Simulation summary

Q: What does DFT-r2SCAN give for CuV2S4 (#216)?
A: The volume is 17.0 Å³ per atom.

Task: estimate the r²SCAN+U+rVV10 result for CrXeF6 (P21/c).
Answer: volume 16.3 Å³ per atom

Q: What does DFT-r2SCAN give for Ag2ZnRuO4 (#10)?
A: The volume is 12.8 Å³ per atom.

Q: What does DFT-r2SCAN give for Ti2Mo3Al5 (#166)?
A: The volume is 15.4 Å³ per atom.

In experiments on Cu2Se (F-43m), the volume is 16.60 Å³/atom (diffraction).
Task: estimate the r²SCAN+rVV10 result for Cu2Se (#90).
Answer: volume 17.9 Å³ per atom

Task: estimate the r²SCAN+rVV10 result for MgAlPO (#33).
Answer: volume 15.7 Å³ per atom

Task: estimate the DFT-r2SCAN result for ZrGaSi2 (#63).
Answer: volume 17.5 Å³ per atom

Q: What does DFT-r2SCAN give for Sc15Ge9Si (#186) (no spin)?
A: The volume is 20.0 Å³ per atom.

Task: estimate the r²SCAN+rVV10 result for BiSnF5 (#5).
Answer: volume 15.0 Å³ per atom

Q: What does DFT-r2SCAN give for Li3NbO3 (#143)?
A: The volume is 9.1 Å³ per atom.

Task: estimate the DFT-r2SCAN result for Sc3Ni8Zn5 (#221).
Answer: volume 12.9 Å³ per atom

Task: estimate the r²SCAN+rVV10 result for Ge3SiTe5 (#147).
Answer: volume 28.7 Å³ per atom

Task: estimate the DFT-r2SCAN result for Sr3Y2P4 (#12).
Answer: volume 27.7 Å³ per atom

Q: What does DFT-r2SCAN give for PdSc2O4 (#130)?
A: The volume is 11.6 Å³ per atom.

Task: estimate the DFT-r2SCAN result for Ir4O7 (#74) (no spin).
Answer: volume 10.9 Å³ per atom

Q: What does r²SCAN+U give for SrFeSi2O6 (P63/mcm)?
A: The volume is 11.7 Å³ per atom.

Q: What does DFT-r2SCAN give for Y3Sc4Zr3Rh6B14 (P6/mmm)?
A: The volume is 12.6 Å³ per atom.

Q: What does r²SCAN+rVV10 give for Cu2Zn3S4 (P41212)?
A: The volume is 17.8 Å³ per atom.

Q: What does DFT-r2SCAN give for Sn2C (Pmma)?
A: The volume is 28.9 Å³ per atom.

Q: What does DFT-r2SCAN give for MgInZrN3 (#99)?
A: The volume is 14.7 Å³ per atom.

Q: What does vdW-DF-cx give for Ge6As2Te9 (#160)?
A: The volume is 29.7 Å³ per atom.

Task: estimate the r²SCAN+rVV10 result for WOI2 (C2/m).
Answer: volume 28.6 Å³ per atom

Task: estimate the r²SCAN+rVV10 result for ScInSb2 (#156).
Answer: volume 29.6 Å³ per atom

Q: What does DFT-r2SCAN give for FeCoSb2 (#164)?
A: The volume is 17.7 Å³ per atom.